Computed values

| Crystal | Space group | System | Method | Remark | Result | expt. |
|---|---|---|---|---|---|---|
| IrFe₃ | P4/mmm, No. 123 | +2.4% biaxial strain in the (001) plane | PBEsol | - | cell volume per atom 12.5 Å3/atom | - |
| In₅Pt₂Hf₄ | P2/m, No. 10 | -0.75% biaxial strain in the (001) plane | r2SCAN | - | length of lattice vector a 7.500 Å; b 3.280 Å; cell parameter along the c axis 9.333 Å; ρ_calc 12.17 g/cc; average nearest-neighbor distance 2.804 Å; shortest In nearest-neighbour distance 2.848 Å | - |
| Ag₁₀AuPt | Cm, No. 8 | -0.8% uniaxial strain along [010] | r2SCAN | - | computed E_gap 0.00 eV | - |
| VO | F4̄3m, No. 216 | - | PBEsol+DMFT | not the ground state | maximum dynamically screened moment of a d shell in the paramagnetic state 2.291 Bohr magnetons; largest equal-time local magnetic moment of any d shell 2.586 Bohr magnetons | - |
| SnIn₂MgAs₄ | Aem2, No. 39 | - | vdW-DF3-opt2 | doubtful: it includes the strain energy of another functional's geometry | enthalpy of formation -0.24 eV per atom | - |
| Ba2LaTaO6 | R-3 | -1.5% biaxial strain in the (11-20) plane | PBEsol | doubtful: two programs disagree under PBEsol | electron effective mass m* 0.74 m₀ | - |
| FeBr₃ | R3̄, No. 148 | - | HSE06 | not the ground state | max. atomic spin moment ms 4.098 Bohr magnetons | ordered moment 4.9 μB (single crystal, for Fe, 4.8 K, single-crystal neutron diffraction) |
| Sn₃CdO₄ | I4mm, No. 107 | at 8 GPa | LDA | - | cell volume per atom 14.3 Å3/atom | - |
| MnPd2Al4 | R-3m | - | r2SCAN | doubtful | enthalpy of formation -0.65 eV per atom | - |
| Cd₃Ti₅ | Cmmm, No. 65 | - | HSE06 | - | enthalpy of formation 0.10 eV per atom | - |
| USbAsO₆ | - | two-dimensional (2D) nanosheet | vdW-DF-cx | doubtful | EA 4.24 eV | - |
| MgPd5Cd2 | I4/mmm | - | MS1 | - | computed E_gap 0.00 eV | - |
| V₂TaGe₂ | P4/mbm, No. 127 | - | optPBE-vdW | - | computed E_gap 0.00 eV | - |
| ZrTeSe₄ | C2/m, No. 12 | +3% biaxial strain in the (100) plane | LDA | - | energy relative to the unstrained structure 15.47 meV atom⁻¹; direction-averaged in-plane stress σip (positive for tension) 3.100 GPa | - |
| AlK₃F₆ | I4/mmm, No. 139 | - | evGW0@PBEsol | - | computed direct band gap 10.06 eV | - |
| SrAu2Se2 | C2/c | - | DD-r2SCANH | - | computed direct band gap 1.415 eV | - |
| TaTiZr₄N₆ | Amm2, No. 38 | -2% biaxial strain in the (100) plane | r2SCAN | - | cell volume per atom 11.1 Å3/atom | - |
| YSc2Au3 | P4/mmm | - | OFR2 | - | enthalpy of formation -0.84 eV per atom | - |
| CuDyOSe | P4/nmm, No. 129 | -2.25% biaxial strain in the (100) plane | PBEsol | - | magnetization M 1.25 μ_B/atom | - |
| GaAlAg₅Ca | Cmcm, No. 63 | - | PET-OMat-S (machine-learned potential) | without LO-TO splitting | highest optical phonon frequency at Γ 227 cm^-1 | - |
| CuCo₅ | P2/m, No. 10 | +3% biaxial strain in the (010) plane, other dimensions held | PBEsol | - | magnetization M 1.37 μ_B/atom | - |
| GeSc₄Se₇ | P3̄m1, No. 164 | +1.5% uniaxial strain along [11-20] | rev-vdW-DF2 | - | energy relative to the unstrained structure 1.354 meV atom⁻¹; uniaxial stress σ (positive in tension) 1.251 GPa | - |
| Mo₃Cr₃Si₂ | R3̄, No. 148 | -1% uniaxial strain along [1-100] | r2SCAN | - | length of lattice vector a 6.614 Å; cell parameter along the c axis 16.29 Å; ρ_calc 8.023 g/cc; average nearest-neighbor distance 2.359 Å; shortest Mo nearest-neighbour distance 2.360 Å; d_max from Mo to its first coordination shell 2.945 Å | - |
| NiRu₃Si₄ | R3, No. 146 | - | PBEsol | - | ρ_calc 7.902 g/cc; average nearest-neighbor distance 2.384 Å; length of lattice vector a 6.509 Å; cell parameter along the c axis 8.149 Å; average nearest-neighbor distance at the 13-coordinate Ru site 2.658 Å | - |